DFT results

Task: estimate the HISS result for paramontroseite vanadium dioxide in Pnma, orthorhombic.
Answer: average volume per atom 10.7 Å^3/atom
As measured, it has a volume of 11.21 Å³/atom (diffraction).

Task: estimate the HSE06+D3 result for cubic neon (Ne) in Pm-3n, cubic (remark: doubtful: two programs disagree under rVV10).
Answer: average volume per atom 19.2 Å^3/atom

Task: estimate the PET-OMAD-S (machine-learned potential) result for orthorhombic Ca-Hf-Ir compound CaHf2Ir2 in Fmmm, orthorhombic.
Answer: average volume per atom 21.4 Å^3/atom

Q: What does DFT-PBEsol give for tetragonal V-Ni-Ga compound VNi2Ga3 in P4/mmm, tetragonal?
A: The average volume per atom is 12.4 Å^3/atom.

Q: What does SevenNet-l3i5 (machine-learned potential) give for rhombohedral rubidium scandium selenide RbScSe2 in R-3m, rhombohedral?
A: The average volume per atom is 27.9 Å^3/atom.

Task: estimate the DFT-PBEsol result for orthorhombic GeSi5C6 in Pmm2, orthorhombic.
Answer: average volume per atom 10.6 Å^3/atom

Task: estimate the vdW-DF2 result for monoclinic silver cadmium iodide AgCdI3 in C2/m, monoclinic.
Answer: average volume per atom 40.1 Å^3/atom

Task: estimate the r2SCAN+D3(BJ) result for trigonal ZrPtS3Te in P3m1, trigonal (+0.5% isotropic strain within the (0001) plane).
Answer: average volume per atom 23.0 Å^3/atom